First-principles data

As measured, Au2Bi (Fd-3m) at ambient pressure has a volume of 20.87 Å³/atom (diffraction). We ran rVV10 on Au2Bi (Fd-3m) (at 1.5 GPa) and found that its volume is 22 Å³/atom.
When fluorite-type PtGa2 (Fm-3m) is calculated with DFT-PBEsol, the bulk modulus is 132 GPa.
We ran PW91 on Li3Al2 (R-3m) and found that its density of states within about 0.2 eV of the Fermi level is 0.196 states/eV per atom.
When cuprostibite (dicopper antimonide) (-1.5% biaxial strain parallel to (001)) is calculated with DFT (LDA), the density of states within about 0.2 eV of the Fermi level is 0.281 states/eV per atom, the energy relative to the unstrained cell is 3.676 meV/atom and the mean in-plane stress, positive in tension is -2.641 GPa.
We ran DFT-r2SCAN on YPbPI2 (P-6m2) and found that its theoretical smallest direct gap is 1.129 eV.
When lanthanum yttrium oxide (P3m1) ([0001] axis strained uniaxially by -0.75%) is calculated with DFT-PBEsol, the mean transverse strain is 0.186 %.
When ZrIr4In (F-43m) is calculated with DFT (LDA), the volume is 16 Å³/atom.
When Mg5ZnO6 (P2/m) (-3.6% uniaxial strain along [001]) is calculated with rigid-ion Morse (force field), the volume is 9 Å³/atom.
When Cs2CdSnBr5Cl (Amm2) (in the Cs2PbSnBr5Cl lattice) is calculated with DFT-PBEsol, the hole mass (harmonic mean over directions) is 0.281 m_e.
When Rb2PbCdCl6 (P4/mmm) (external pressure of 3 GPa) is calculated with DFT-PBEsol, the change in volume is -8.357 %.
Experimentally, Ir (Fm-3m) has a shear modulus of 214 GPa, a Young's modulus of 528 GPa, a C11 of 580 GPa (fcc, 298 K) and a C12 of 242 GPa (single crystal, 300 K). We ran optB88-vdW on face-centered cubic iridium and found that its density of states within about 0.2 eV of the Fermi level is 0.991 states/eV per atom, its mean Fermi velocity is 7.503 10⁵ m/s, its shear modulus (Hill average) is 212.4 GPa, its Young's modulus (Hill average) is 528.1 GPa, its elastic constant C11 is 568.6 GPa and its elastic constant C12 is 229.3 GPa.
When Ga2InN3 (R3) is calculated with DFT-PBEsol, the volume is 13 Å³/atom.
When Ga3AlO6 (Cm) (at 8 GPa) is calculated with SevenNet-0+D3(BJ) (machine-learned potential), the volume is 10 Å³/atom.
We ran DFT-HSE06 on MgMnF4 (Cmmm) and found that its largest spin moment on one atom is 4.649 μB.
When TaWCo4 (F-43m) (FM) is calculated with DFT-PBE, the lattice constant a is 6.675 Å, the density is 13.41 g/cm³ and the mean distance to the nearest neighbour is 2.492 Å.
Experimentally, SiC (6H, P63mc) has a hole mass of 1 m_e (single overall value). When 21R-SiC (R3m) is calculated with rSCAN, the hole mass (harmonic mean over directions) is 0.600 m_e.
When GaAl3PAs3 (Cm) ([010] axis strained uniaxially by +0.8%) is calculated with GFN1-xTB (tight binding), the volume is 22 Å³/atom.
When ordered AlAs0.5Sb0.5 (R3m) is calculated with PBEsol0, the theoretical band gap is 1.7 eV.
When WC (F-43m) is calculated with DFT (LDA), the density of states within about 0.2 eV of the Fermi level is 0.490 states/eV per atom and the mean Fermi velocity is 4.520 10⁵ m/s.
We ran PBE+D3(BJ) on Hf2Pt3Se10 (P-3m1) and found that its volume is 22 Å³/atom.
When Nb3AlCN3 (Pmm2) is calculated with DFT-r2SCAN, the density of states within about 0.2 eV of the Fermi level is 0.321 states/eV per atom.
When SnSi2Ge3 (Cm) (ordered, space group Imm2) is calculated with GFN1-xTB (tight binding), the volume is 24 Å³/atom.
When ScVBr6 (P-31m) is calculated with DFT-r2SCAN, the magnetic moment is 0.2 μB/atom.
We ran DFT-PBE on HfSi3O8 (C2) ([001] axis strained uniaxially by +1.6%) and found that its electron effective mass is 0.62 m_e.
When ZrSi2O6 (C222) is calculated with DFT (LDA), the theoretical band gap is 4.9 eV.
When ScCuOTe (Pmm2) is calculated with DFT-PBEsol, the lowest optical phonon at the zone centre (negative if imaginary) is 50.21 cm⁻¹.
We ran DFT-PBE on Pd3GaBiS2 (R-3m) (+1.5% biaxial strain in the (10-10) plane) and found that its lattice constant c is 14.75 Å, its density is 7.979 g/cm³, its mean distance to the nearest neighbour is 2.535 Å, its shortest distance from Bi to its first shell of neighbours is 2.939 Å, its longest distance from Bi to its first shell of neighbours is 2.965 Å and its strain normal to the (10-10) plane is -1.571 %.
We ran WC on CoNiSi4 (P4/mmm) (-1.5% biaxial strain in the (001) plane) and found that its density of states within about 0.2 eV of the Fermi level is 0.186 states/eV per atom.
Experiment gives Si (Fd-3m) a volume of 20.02 Å³/atom (300 K, diffraction). We ran DFT (LDA) on diamond cubic silicon (Fd-3m) and found that its volume is 20 Å³/atom.
We ran DFT-PBE on HfNiSi (F-43m) (-2.25% biaxial strain in the (001) plane) and found that its volume is 16 Å³/atom.
As measured, Co (Fm-3m) has a Debye temperature of 410 K (cubic). We ran DFT-PBE on fcc cobalt and found that its elastic Debye temperature is 500.7 K.
As measured, unstrained MgO (Fm-3m) has an electronic permittivity of 2.95 (square of refractive index). As measured, unstrained MgO (periclase, Fm-3m) has a refractive index of 1.735 (at 589 nm). When wurtzite magnesium oxide (P63mc) (+4.5% shear, axes [11-20] and [1-100]) is calculated with DFT-PBEsol, the lowest optical phonon at the zone centre (negative if imaginary) is 185.4 cm⁻¹, the mean electronic relative permittivity is 3.015 and the long-wavelength refractive index (mean over directions) is 1.736.